Simulation summary

Calculations on Ba4Cu2O7 (space group P2_1/c) with r2SCAN+U yield a net moment of 0.0 μB per atom. Calculations on Ba2Au7In12 (space group P-6) with r2SCAN, from the optical spectrum yield a plasma energy of the free electrons of 3.75 eV. Calculations on Zr2AlGe (space group Amm2) with r2SCAN yield a net moment of 0.0 μB per atom. With HSEsol, we obtain for chalcopyrite CuBSe2 (space group I-42d) a calculated band gap of 2.3 eV. Calculations on GeS2 (space group P4_2/nmc) with r2SCAN+D4 yield a density of 3.39 g/cm³ and an energy above competing phases of 29 meV/atom. As measured, GeS2 (orthorhombic, Fdd2) has a density of 3.01 g/cm³. Calculations on CuAl3As2Se2 (space group P-4m2) with an optimally tuned hybrid with spin-orbit coupling yield a calculated band gap of 2.3 eV. With HSEsol, we obtain for BiScO4 (space group P2/c) a calculated band gap of 2.9 eV. With rev-vdW-DF2, we obtain for NbSe5 (space group C2/m) (treated as non-magnetic) an energy of formation of -0.4 eV per atom. Calculations on a (001) slab of GdMgSn (space group I4/mmm) with r2SCAN yield a surface energy of 0.8 J/m². Calculations on Yb4OF6 (space group P4_2/nmc) with r2SCAN (remark: the magnetic order is undecided) yield a net moment of 0.0 μB per atom. With r2SCAN+rVV10, we obtain for a (130) slab of AlSiCN (space group Pmn2_1) a surface energy of 2.8 J/m². Calculations on CaY2BeO5 (space group Pna2_1) with a fit to the RPA's screening (on r2SCAN's bands) yield an inverse range of the screening of 1.48 Å⁻¹. With r2SCAN+rVV10, we obtain for BaZnSbF (space group P4/nmm) a density of 6.02 g/cm³, an energy above competing phases of -27 meV/atom, a cohesive energy of 3.93 eV/atom and a states at Fermi level of 0.07 per eV per atom. Calculations on CuAu-I ordered InGaAs2 (space group P-4m2) (temperature: 300) with HSE06 yield a lattice thermal conductivity in its best direction at 300 K by the Boltzmann equation in HSE06 of 23.00 W/(m K), a mean lattice thermal conductivity with one isotope of each element at 300 K by the Boltzmann equation in HSE06 of 22.02 W/(m K), a share of the heat-carrying phonons' scattering that is by four-phonon collisions at 300 K by the Boltzmann equation in HSE06 of 11.1 %, a free path beyond which half of the heat is carried at 300 K by the Boltzmann equation in HSE06 of 230.0 nm, a lattice thermal conductivity along a at 300 K by the Boltzmann equation in HSE06 of 23.00 W/(m K) and a lattice thermal conductivity along b at 300 K by the Boltzmann equation in HSE06 of 23.00 W/(m K). Experimentally, In0.5Ga0.5As (alloy, F-43m) has a thermal conductivity of 0.05 W/(cm K) (polycrystal, lattice part, minimum of the alloy series). With phonons at Γ and the response to a field (r2SCAN+rVV10), we obtain for Sc4C3 (space group I-43d) (temperature: 900, bands: hse06, carriers: electrons, doping: 19) a static permittivity, as AMSET was given it of 51.1 and a polar phonon's effective energy of 57 meV. With r2SCAN, we obtain for Hf4C3 (space group R-3m) a volume of 14 Å³ per atom. With Boltzmann equation in r2SCAN, with Cu's mass set to 107.9, we obtain for AgCuInGaTe4 (space group I-4) (temperature: 300, grain: 50, mass of: Cu, mass: 107.9) a share of the lattice thermal conductivity that is tunnelling between modes at 300 K by the Boltzmann equation in r2SCAN, with one element's mass changed of 2.14 %, a share of the heat-carrying phonons' scattering that is by four-phonon collisions at 300 K by the Boltzmann equation in r2SCAN, with one element's mass changed of 18.5 %, a free path beyond which half of the heat is carried at 300 K by the Boltzmann equation in r2SCAN, with one element's mass changed of 195.2 nm, a lattice thermal conductivity along a at 300 K by the Boltzmann equation in r2SCAN, with one element's mass changed of 3.49 W/(m K), a lattice thermal conductivity along b at 300 K by the Boltzmann equation in r2SCAN, with one element's mass changed of 3.49 W/(m K) and a lattice thermal conductivity along c at 300 K by the Boltzmann equation in r2SCAN, with one element's mass changed of 3.21 W/(m K). With PBEsol, we obtain for V2WCr (space group Immm) an energy of formation of -0.1 eV per atom. With HSE06, we obtain for BaCuScTe3 (space group Cmcm) a calculated least direct gap of 1.26 eV. Calculations on beta-MnO2 (space group P4_2/mnm) with r2SCAN yield a volume of 9 Å³ per atom. Experiment gives it a volume of 9.26 Å³/atom (diffraction). Calculations on double perovskite Ca2AlTaO6 with r2SCAN yield an energy of formation of -3.4 eV per atom. With r2SCAN, we obtain for a (20-1) slab of ZnCr5Se8 (space group C2/m) a surface energy of 0.5 J/m². Calculations on Tl2Hg3Te4 (space group C2/c) with r2SCAN+rVV10 yield a net moment of 0.0 μB per atom. Calculations on MgZn3O4 (space group Pmn2_1) with r2SCAN yield a shear modulus of 44 GPa and a Young's modulus of 119 GPa. With r2SCAN, we obtain for ScHf5N5 (space group R3m) a resistivity at 300 K of a square wire 8 nm wide in r2SCAN of 50.6 μΩ cm. Calculations on BaMg5As4 (space group P-3m1) with r2SCAN yield a net moment of 0.0 μB per atom. Calculations on SrMn2O(PO4)2 (space group C2) with r2SCAN+U (remark: the magnetic order is undecided) yield a largest atomic moment of 3.26 μB, a magnetisation of 0.53 T and a lead of parallel spins over the best other order of 0.0 meV per magnetic atom. With r2SCAN, we obtain for AlS (space group R3m) (remark: without LO-TO splitting) a top optical phonon of 500 cm⁻¹. With r2SCAN+rVV10, we obtain for BN (space group Fmm2) a volume of 9 Å³ per atom. Experimentally, BN (F-43m) has a volume of 5.91 Å³/atom (diffraction). With r2SCAN+D4, we obtain for Bi2O2BrCl (space group P4/nmm) a shear modulus of 28 GPa and a Young's modulus of 70 GPa. With r2SCAN, we obtain for LaRuSi3 (space group I4mm) a bulk modulus of 120 GPa. Calculations on NaBeAs (space group P63/mmc) (temperature: 900, bands: hse06, carriers: holes, doping: 19) with strained cells' levels (r2SCAN, without spin-orbit coupling) yield a holes' deformation potential of 3.2 eV.